When Ni2RuPdGe2Si2 (#6) (at 20 GPa) is calculated with r2SCAN, the density of states within about 0.4 eV of the Fermi level is 0.213 states/eV per atom.
We ran HSEsol on BiCuSbCl (#156) and found that its calculated smallest direct gap is 1.353 eV.
We ran PBEsol on InCuPd2 (#187) and found that its volume is 17 Å³ per atom.
When ordered In0.5Ga0.5Se (#186) is calculated with r2SCAN+rVV10, the calculated band gap is 0.8 eV.
We ran PBE on NiZn2Te3 (Imm2) and found that its calculated band gap is 0.0 eV.
We ran SevenNet-l3i5 (machine-learned potential) on Mo5Ta (#10) (-1.5% uniaxial strain along [010]) and found that its volume is 16 Å³ per atom.
We ran GFN1-xTB (tight binding) on TiN (#194) and found that its volume is 10 Å³ per atom. In experiments on TiN (Fm-3m), the volume is 9.51 Å³/atom (diffraction).
When ordered Ga0.5Al0.5Sb (#156) is calculated with r2SCAN, the calculated band gap is 0.5 eV.
When CCr2 (#164) is calculated with PBEsol (remark: without LO-TO splitting), the highest zone-center phonon is 717 cm⁻¹.
When Mn7Zn5B3 (Pmma) is calculated with PBE, the formation energy is -0.1 eV per atom.
When WCoP (#62) (+0.5% uniaxial strain along [010]) is calculated with CHGNet 0.3.0 (machine-learned potential) (remark: doubtful: it relaxed to a cell whose proportions differ from the given one's by over 8%), the energy relative to the unstrained cell is 0.038 meV/atom and the uniaxial stress, positive in tension is 0.254 GPa.
We ran PBE+D3(BJ) on ZnMg2Cl6 (#12) (-1% biaxial strain in the (001) plane) and found that its volume is 21 Å³ per atom.
When A15 V3Ge (Pm-3n) (+2% uniaxial strain along [111]) is calculated with TPSS, the density of states within about 0.2 eV of the Fermi level is 1.472 states/eV per atom.
We ran PBEsol on ordered GaP0.5As0.5 (#35) and found that its longest distance from As to its first shell of neighbours is 2.446 Å.
When ordered NaTa0.5Nb0.5O3 (#38) is calculated with PBE, the volume is 13 Å³ per atom.
When GaAl6NAs6 (Cm) is calculated with PET-MAD-S 1.6 (machine-learned potential) (remark: without LO-TO splitting), the highest zone-center phonon is 626 cm⁻¹.